At the r2SCAN+rVV10 level, triclinic GaFe₃S₆ (space group P1) shows a largest atomic moment of 3.48 μB, a magnetisation of 0.00 T and a lead of parallel spins over the best other order of -425 meV per magnetic atom.
At the r²SCAN level, hexagonal CoMnSi (space group P-62m) shows a largest atomic moment of 3.25 μB, a magnetisation of 1.40 T, a size of the spin polarisation at Fermi level of 62 % and a lead of parallel spins over the best other order of 161 meV per magnetic atom. Experimentally, CoMnSi (Pnma) has an ordered moment of 2.6 μB (for Mn, 4.2 K, neutron diffraction).